Formula	Space group	Theory	Volume [Å³ per atom]	experiment
Fe5AlSi4	P2_12_12_1	r2SCAN meta-GGA	11	-
beta-molybdenum monoboride	Cmcm	r2SCAN meta-GGA	10	MoB (I41/amd): volume = 10.23 Å³/atom (diffraction)
Zr3Ge2	P4/mbm	r2SCAN meta-GGA	19	-
Cd2Sn2Sb3P	C2	r2SCAN+rVV10	32	-
Ti3TlBi5	P6/mmm	r2SCAN+rVV10	28	-
γ-barium pentafluoroaluminate	-	r2SCAN+rVV10	13	volume = 13.47 Å³/atom (diffraction)
cubic Li3Bi	Fm-3m	r2SCAN meta-GGA	19	-
Y2MnRu3	P6_3/mmc	r2SCAN meta-GGA	18	-
LaCd3As3	P6_3/mmc	r2SCAN+rVV10	26	-
CaCr3O(PO4)3	P2_1/m	HSE06 hybrid DFT	12	-
Na2NiVF7	Imma	r2SCAN+U	13	-
Ag2BeSnTe4	I-4	r2SCAN meta-GGA	30	-